Computed values

Q: What does DFT-r2SCAN give for orthorhombic Ta5Zr in No. 65?
A: The lowest zone-center optical phonon frequency (negative if imaginary) is 44.83 cm^-1.

Q: What does DFT-PBEsol give for orthorhombic LaZn2InGe in No. 44?
A: The ΔEf is -0.43 eV/atom.

Q: What does DFT-r2SCAN give for monoclinic Cd3Zn3O2Te4 in No. 8?
A: The density of electronic states g(E) within roughly 0.4 eV on either side of the Fermi level is 0.153 states/eV per atom.

Task: estimate the PET-OMAD-S (machine-learned potential) result for cubic TiPt2Al in No. 225 (remark: without LO-TO splitting).
Answer: maximum zone-center phonon frequency (no LO-TO splitting) 271 cm^-1

Task: estimate the DFT-r2SCAN result for monoclinic CrAu5 in No. 12 (remark: not the ground state).
Answer: volume 17.2 Å³/atom

Q: What does DFT-r2SCAN give for trigonal CsSbTeO6 in No. 149?
A: The static εr is 6.7.

Q: What does SCAN give for orthorhombic Ti3Mg5 in No. 47?
A: The density of electronic states g(E) within roughly 0.2 eV on either side of the Fermi level is 0.673 states/eV per atom, the spin polarisation of the electronic states near the Fermi level is 4.83 % and the max. atomic spin moment ms is 1.075 μB.

Task: estimate the PET-OMat-S (machine-learned potential) result for WV2N in C2/m.
Answer: volume 11.9 Å³/atom

Task: estimate the DFT-r2SCAN result for V4As2CN in P-3m1 (on the lattice of V4Au2CN).
Answer: mean nearest-neighbour distance 2.208 Å and average distance from the As site to its 12 nearest neighbors 2.840 Å

Q: What does DFT-HSE06 give for tetragonal AgAuZnSiSe4 in No. 82 (remark: without LO-TO splitting)?
A: The maximum zone-center phonon frequency (no LO-TO splitting) is 412 cm^-1.

Q: What does DFT-HSE06 give for hexagonal TiMg2 in No. 191?
A: The C44 is 36.50 GPa, the Poisson's ratio (Voigt–Reuss–Hill average) is 0.228, the longitudinal sound speed in the polycrystalline material is 6.688 km s⁻¹, the shear sound speed (polycrystalline) is 3.969 km s⁻¹ and the θD from the mean sound velocity is 481.6 K.

Q: What does DFT-r2SCAN give for orthorhombic Ta3OsRu2Fe3Zn3 in No. 44?
A: The density of electronic states g(E) within roughly 0.4 eV on either side of the Fermi level is 0.728 states/eV per atom, the spin polarisation of the electronic states near the Fermi level is -67.80 % and the max. atomic spin moment ms is 1.781 μB.

Task: estimate the vdW-DF-cx result for Ruddlesden-Popper Rb2CdCl4.
Answer: ΔEf -2.01 eV/atom

As measured, CdN6 (Pbca) has a formation enthalpy of 108 kcal/mol (298 K).
Task: estimate the PET-OMat-S (machine-learned potential) result for CdN6 in C2.
Answer: ΔEf 0.36 eV/atom

Q: What does optB88-vdW give for Y2Ag in I4/mcm?
A: The density of electronic states g(E) within roughly 0.2 eV on either side of the Fermi level is 1.919 states/eV per atom.

Q: What does MVS give for rhombohedral KLi2As in No. 160 (remark: doubtful)?
A: The mh* (harmonic average over directions) is 0.562 mₑ.

Task: estimate the DFT-HSE06 result for hexagonal CaInAsO in No. 186.
Answer: volume 21.4 Å³/atom

Task: estimate the MACE-MPA-0 (machine-learned potential) result for Be2Pb2PAs3 in C2.
Answer: ΔEf -0.02 eV/atom

Task: estimate the DFT-PBEsol result for PdAuZn in Cm.
Answer: ΔEf -0.37 eV/atom

Task: estimate the MACE-MPA-0 (machine-learned potential) result for orthorhombic MgRuGa in No. 47 ((100) plane strained biaxially by +0.8%).
Answer: lowest zone-center optical phonon frequency (negative if imaginary) 138.4 cm^-1

As measured, V2O5 (Pmmn) has a volume of 12.65 Å³/atom (diffraction).
Task: estimate the r²SCAN+D3(BJ)-ATM result for β-V2O5.
Answer: volume 11.3 Å³/atom

Q: What does DD-r²SCANH give for KCdBiCl6 in P312?
A: The calculated bandgap energy is 6.46 eV.

Task: estimate the DFT-r2SCAN result for Sc2Zn4AlGa3 in C222 (on the lattice of Y2Zn4AlGa3).
Answer: density of electronic states g(E) within roughly 0.2 eV on either side of the Fermi level 0.256 states/eV per atom

Task: estimate the DFT-PBEsol result for tetragonal ZrAlZn in No. 107.
Answer: C13 83.58 GPa, C33 137.7 GPa, C44 84.93 GPa, Poisson's ratio (Voigt–Reuss–Hill average) 0.338, longitudinal sound speed in the polycrystalline material 5.099 km s⁻¹ and shear sound speed (polycrystalline) 2.524 km s⁻¹

Q: What does TM give for La3Y3Zn3AlSn2 in Imm2?
A: The calculated bandgap energy is 0.00 eV.

Task: estimate the r²SCAN+rVV10 result for tetragonal Pd6CuNiZn4 in No. 139 (remark: doubtful: a missing or small moment may come from starting with too little spin, or none).
Answer: density of electronic states g(E) within roughly 0.4 eV on either side of the Fermi level 0.535 states/eV per atom

Task: estimate the SevenNet-l3i5 (machine-learned potential) result for tetragonal Mg2RuPtCu4 in No. 139.
Answer: Voigt–Reuss–Hill shear modulus 50.29 GPa, Young's modulus (Voigt–Reuss–Hill average) 133.7 GPa, C11 210.6 GPa, C12 73.34 GPa, C13 109.9 GPa and C33 167.8 GPa

In experiments on Pd (Fm-3m), the plasma energy is 5.5 eV.
Q: What does r²SCAN+rVV10 give for dhcp Pd in No. 194 (remark: doubtful)?
A: The density of electronic states g(E) within roughly 0.2 eV on either side of the Fermi level is 2.059 states/eV per atom and the c-axis Drude plasma frequency is 4.648 eV.

Task: estimate the DFT-HSE06 result for cubic YScZnAg in No. 216 (remark: doubtful: it includes the strain energy of another functional's geometry).
Answer: ΔEf -0.34 eV/atom

Q: What does SevenNet-l3i5 (machine-learned potential) give for hexagonal Zr3In3Al2 in No. 189 (remark: doubtful: it relaxed to a cell whose proportions differ from the given one's by over 8%)?
A: The incompressibility is 90 GPa.

Task: estimate the DFT-HSE06 result for monoclinic MgNi2O3 in No. 12.
Answer: volume 9.1 Å³/atom

Task: estimate the PET-OMat-S (machine-learned potential) result for monoclinic Lu2BiAsO8 in No. 5 ((001) plane strained biaxially by +2.4%) (remark: doubtful: the cells may differ in a second way, such as a distortion that only some of them made, so their differences needn't come from the stated change).
Answer: strain energy per atom 5.459 meV atom⁻¹ and direction-averaged in-plane stress σip (positive for tension) 3.483 GPa